compound & symmetry & case & experimental value & functional & remark & formation energy [eV/atom] \\
\hline
CuZn5O6 & Cm & - & - & MACE-MPA-0 (machine-learned potential) & - & -1.38 \\
Sn3MoSe8 & Pmm2 & - & - & rev-vdW-DF2 & - & -0.20 \\
Mg6S2Se3Te & No. 156 & - & - & PET-MAD-S 1.6 (machine-learned potential) & - & -1.45 \\
antifluorite Na2Se & - & - & formation enthalpy -341.4 kJ/mol (298 K) & PW91 & - & -1.16 \\
tungsten sulfide WS3 & No. 191 & - & - & MACE-MPA-0 (machine-learned potential) & doubtful: it includes the strain energy of another functional's geometry & -0.04 \\
Fe3NiB2 & Cmcm & - & - & DFT (LDA) & doubtful: it includes the strain energy of another functional's geometry & -0.30 \\
SnO2 & P3121 & - & SnO2 (tetragonal, P42/mnm): formation enthalpy -581 kJ/mol (293 K) & DFT-PBEsol & - & -1.38 \\
In4SiO8 & No. 12 & - & - & WC & doubtful: it includes the strain energy of another functional's geometry & -1.71 \\
Tl-In-Bi compound Tl2InBi3 & No. 164 & - & - & DFT-PBEsol & - & 0.04 \\
TiMn6P4 & P-6m2 & - & - & DFT-PBE & - & -0.66 \\
Au-Ni-Pd-Sn compound AuNiPdSn & No. 156 & - & - & DFT-PBEsol & - & -0.07 \\
yttrium indium oxide YInO3 & No. 155 & - & - & DFT-PBE & - & -2.50 \\
magnesium zinc oxide MgZnO2 & No. 141 & - & - & MACE-MPA-0 (machine-learned potential) & - & -2.14 \\
Na2Bi2SO3 & No. 44 & - & - & PBE+D3(BJ) & - & -1.19 \\
Co-Pt-Cu compound CoPtCu2 & No. 47 & - & - & DFT-PBEsol & - & 0.06 \\
ScTaO4 & P21 & - & - & SevenNet-0+D3(BJ) (machine-learned potential) & - & -3.26 \\
yttrium indium nitride YInN2 & No. 123 & - & - & RPBE & - & -0.71 \\
AgTlTe & Pnma & - & formation enthalpy -63.59 kJ/mol (298 K, EMF) & PET-MAD-S 1.6 (machine-learned potential) & - & -0.28 \\
barium calcium hafnium oxide Ba2CaHf3O9 & No. 65 & - & - & DFT-r2SCAN & doubtful: it includes the strain energy of another functional's geometry & -3.59 \\
Mg2Pb2SSeTe2 & No. 99 & - & - & DFT (LDA) & doubtful: it includes the strain energy of another functional's geometry & -0.64 \\
hafnium zirconium nitride HfZr2N3 & No. 164 & - & - & DFT-r2SCAN & doubtful: it includes the strain energy of another functional's geometry & -1.99 \\
Co2Ni & P-3m1 & - & - & DFT-r2SCAN & - & 0.00 \\
tantalum niobium nitride TaNbN2 & No. 156 & - & - & DFT (LDA) & - & -1.32 \\
In3P2As & No. 119 & - & - & PET-OMAD-S (machine-learned potential) & - & -0.20 \\
cubic Mn3Ga & No. 225 & ferromagnetic & - & DFT-PBEsol & - & -0.02 \\
HfTa2C2Si & No. 164 & - & - & MACE-MPA-0 (machine-learned potential) & - & -0.62 \\
Li2TaPO6 & No. 148 & - & - & DFT-PBE & - & -2.29 \\
HfRuMoN3 & I4mm & - & - & DFT-PBEsol & - & -0.59 \\
Zn3InAlO6 & R3m & - & - & DFT-PBE & - & -1.82 \\
HfMo2IrO8 & C2/m & - & - & RPBE & doubtful: it includes the strain energy of another functional's geometry & -1.79 \\
In3GaSb2As2 & No. 25 & - & - & DFT-PBEsol & - & -0.12 \\
Pt6AgZn & P4/mmm & - & - & PET-OMAD-S (machine-learned potential) & - & -0.15 \\